Formula; Space group; Case; Theory; Remark; Result; experiment
Zr₂MoPd; P4/mmm; -; revTPSS; -; ΔEf -0.40 eV/atom; -
Na2PtP2; Cmcm; -; HSE06; doubtful: it includes the strain energy of another functional's geometry; ΔEf -0.56 eV/atom; -
D03 Fe₃Ga; -; -; r2SCAN; without LO-TO splitting; top zone-centre optical mode 290 cm^-1; -
Sc₃GaO; Pm3̄m; -; rev-vdW-DF2; -; density of electronic states g(E) within roughly 0.4 eV on either side of the Fermi level 0.651 states/eV per atom; -
Rb₂PbCd₂Se₄; C2/m; +1% uniaxial deformation along [010]; PBEsol; -; static dielectric constant ε0 21.1; -
KLaSn2O6; C2/m; -; r²SCAN+D3(BJ); -; calculated Eg (direct) 3.244 eV; -
SrMg₂Se₃; Immm; -; r²SCAN+D3(BJ); -; ΔEf -1.72 eV/atom; -
Sr₂NbO₄; I4/mmm; external pressure of 20 GPa; HSE06; -; density of electronic states g(E) within roughly 0.2 eV on either side of the Fermi level 0.252 states/eV per atom; -
Ga₄CO₄; I4̄; -; TASK; -; calculated energy gap 3.62 eV; -
Sc₉Hf₂Zr; Immm; -1.5% uniaxial deformation along [010]; SevenNet-0 (machine-learned potential); -; volume 23.6 Å³/atom; -
PtCoO₂; R3̄m; -; PET-OMat-S (machine-learned potential); -; volume 10.5 Å³/atom; -
β-lead dioxide; -; +1% biaxial strain parallel to (110); PET-MAD-S 1.6+D3(BJ) (machine-learned potential); without LO-TO splitting; top zone-centre optical mode 633 cm^-1; unstrained PbO2 (P42/mnm): highest zone-centre phonon = 653 cm⁻¹ (Raman)
K2NaH2F; Cm; -; r²SCAN+D3(BJ); doubtful: it includes the strain energy of another functional's geometry; E_mix (ref. K₃H₂F and Na₃H₂F, both P3̄m1) 38.27 meV atom⁻¹; -
As₄SiS₈; F4̄3m; external pressure of 1 GPa; HSE06; -; calculated Eg (direct) 2.371 eV; -
GaAl2N3; P4/nmm; +2.4% biaxial strain in the (110) plane; PBEsol; -; "min. optical phonon freq. at Γ (imag. as negative) 127.1 cm^-1; κl,avg (300 K) 11.37 W/m·K; κph(300 K) perpendicular to the c axis 12.96 W/m·K; direction-averaged lattice contribution to the thermal conductivity at room temperature with every element isotopically pure 11.41 W/m·K"; -
ecandrewsite (zinc metatitanate); -; +0.75% uniaxial deformation along [0001]; HSE06+BSE; -; "Eb (lowest direct exciton) 0.413 eV; excitation energy of the lowest-lying bright excitonic state 4.399 eV; index of refraction n at a wavelength of 589 nm accounting for electron-hole attraction 2.401"; -
MoSi2-type Cr₂Al; -; +1.6% (110) biaxial strain, out-of-plane dimension fixed; PBEsol; -; calculated energy gap 0.00 eV; -
ordered Cd₀.₁₂₅Hg₀.₅Zn₀.₃₇₅S; R3m; -; HISS+SOC; -; calculated Eg (direct) 1.533 eV; -
Na2ScSbTe4; P2/m; -; PBEsol; -; ΔEf -0.81 eV/atom; -
LuTaSe₄; P2/c; -2% uniaxial deformation along [010]; HSE06; -; calculated energy gap 1.17 eV; -
In2SSe2; Imm2; -; LDA; -; ΔEf -0.51 eV/atom; -
BiGaO₃; Cm; +2% biaxial strain parallel to (001); PBEsol; -; "total energy per atom referenced to zero strain 6.409 meV atom⁻¹; ⟨σ∥⟩ (tension positive) 3.894 GPa"; -
Sb₄O₂S₂TeSe; Cm; uniaxial ε_[010] = +2%, ε⊥ = 0; r²SCAN+D3(BJ); -; min. optical phonon freq. at Γ (imag. as negative) -25.30 cm^-1; -
Pb₃SnS₂Se₂; Cmmm; -; PBEsol; without LO-TO splitting; top zone-centre optical mode 215 cm^-1; -
chalcopyrite GaAs₀.₅P₀.₅; -; -; r2SCAN; -; highest zone-center phonon frequency of the computed cell 369.2 cm^-1; -
TaNb2Co6Cu3; Immm; -; r2SCAN; -; calculated energy gap 0.00 eV; -
TaIrNiZn; I4̄m2; -; SevenNet-l3i5 (machine-learned potential); -; ΔEf -0.40 eV/atom; -
Hf5C2Ge2Sn; R3m; -; PET-MAD-S 1.6 (machine-learned potential); without LO-TO splitting; top zone-centre optical mode 697 cm^-1; -
PtPdCuSn; I4̄m2; -; r²SCAN+SOC; -; "density of electronic states g(E) within roughly 0.2 eV on either side of the Fermi level 0.329 states/eV per atom; Fermi velocity averaged over the Fermi surface 8.052 10⁵ m/s"; -
NaAgS; F4̄3m; -; PET-MAD-S 1.6+D3(BJ) (machine-learned potential); -; ΔEf -0.76 eV/atom; -
Ba₂LaTaS₆; R3̄; -; r2SCAN; -; static dielectric constant ε0 61.7; -
2-manganese tetraphosphide; P1̄; -; PBEsol+DMFT; -; "largest long-lived d-shell local moment in the paramagnetic state 0.072 μB; largest unscreened (instantaneous) d-shell local moment 1.685 μB"; -